Calculations on B33 ZrNi (Cmcm) with PET-OMAD-S (machine-learned potential) yield a volume of 16.1 Å³ per atom. As measured, it has a volume of 16.65 Å³/atom (diffraction).